First-principles data

Measurements on MoSe1.5Te0.5 (alloy, P63/mmc) find an optical gap of 1.42 eV (1 layer, photoluminescence peak).
Q: What does GLLB-SC give for a 2D sheet of ordered MoSe₁.₅Te₀.₅ (space group Pmc2₁) (layer number N = 1)?
A: The calculated lowest direct band-gap energy E_dir is 1.987 eV.

Q: What does LDA (VWN) give for a sheet of CaCdBr4 (space group C2/m) (2 layers)?
A: The calculated lowest direct band-gap energy E_dir is 3.036 eV.

Q: What does PBE0@PBE give for the (101̄0) face of α-NaS (11.0 Å thick film)?
A: The calculated lowest direct band-gap energy E_dir is 2.879 eV.

In experiments on bulk HfO2 (phase not stated), the smallest direct gap is 5.9 eV.
Q: What does HSE06@PBE give for the (010) face of HfO₂ (space group Pca2₁) (15.2 Å thick film)?
A: The calculated lowest direct band-gap energy E_dir is 5.340 eV.

Task: estimate the PBE0@PBE result for a film with its surfaces parallel to the (112̄0) planes of BAlN₂ (thickness t ≈ 9 Å (ordered-cell indices), Sb substitution at the outermost Al sites).
Answer: calculated lowest direct band-gap energy E_dir 5.116 eV

Q: What does PBE0@PBE give for the (100) surface of SnGeO4 (space group P-421m) (9.3 Å film)?
A: The calculated lowest direct band-gap energy E_dir is 3.732 eV.

Task: estimate the revTPSS result for the (112̄0) face of AlGa₂In₂Sb₅ (space group R3m) (9.0 Å thick film).
Answer: calculated lowest direct band-gap energy E_dir 1.043 eV

In the lab, ZnSnO3 (R-3) shows an optical gap of 3.7 eV (at an unstated temperature, by optical absorption).
Task: estimate the PBE+D3(BJ) result for ZnSnO3 (space group C2/m).
Answer: calculated lowest direct band-gap energy E_dir 0.710 eV